First-principles data

With DFT-PBEsol, we obtain for Ni a net spin moment of 0.62 Bohr magnetons per atom. Experimentally, it has a saturation moment per atom of 0.6 μB (fcc). With DFT-PBE, we obtain for rhombohedral GaF3 (in the AlF3 lattice) a calculated smallest valence-to-conduction band gap at the same k-point of 5.116 eV. In experiments on unstrained GaF3 (R-3c), the band gap is 9.8 eV. With PET-OMat-S (machine-learned potential), we obtain for monoclinic Pb4BeS4Se [Cm] a formation energy per atom of -0.53 eV per atom. With DFT-r2SCAN, we obtain for monoclinic In4GaAlN6 [Cm] (under uniaxial strain of -3.6% in the [100] direction, other dimensions fixed) a directional harmonic mean hole mass ⟨1/m_h*⟩⁻¹ of 0.328 mₑ, an E(ε) − E(0) of 15.92 meV atom⁻¹ and a uniaxial normal stress (compression negative) of -10.03 GPa. With DFT-PBEsol, we obtain for FeCoPtNi [Pmmm] a net spin moment of 1.40 Bohr magnetons per atom. Measurements on FeCoPtNi (alloy, Fm-3m) find a saturation moment per atom of 1.452 μB (50 K, isothermal magnetization). With PBE+D3(BJ), we obtain for 1T-PtSe2 [P-3m1] (-1% biaxial strain in the (0001) plane) (remark: without LO-TO splitting) a maximum zone-center phonon frequency (no LO-TO splitting) of 219 cm^-1. With DFT-PBEsol, we obtain for monoclinic ordered Sc0.375In0.25Al0.375N [C2/m] (under +2.25% shear between [100] and [010]) (remark: doubtful: the differences between the cells may be largely numerical noise or rounding) a CBM effective mass of 0.53 mₑ. With DFT-r2SCAN, we obtain for a free-standing 2D crystal of ordered SnS1.5Se0.5 (remark: doubtful) a CBM depth below vacuum of 5.11 eV.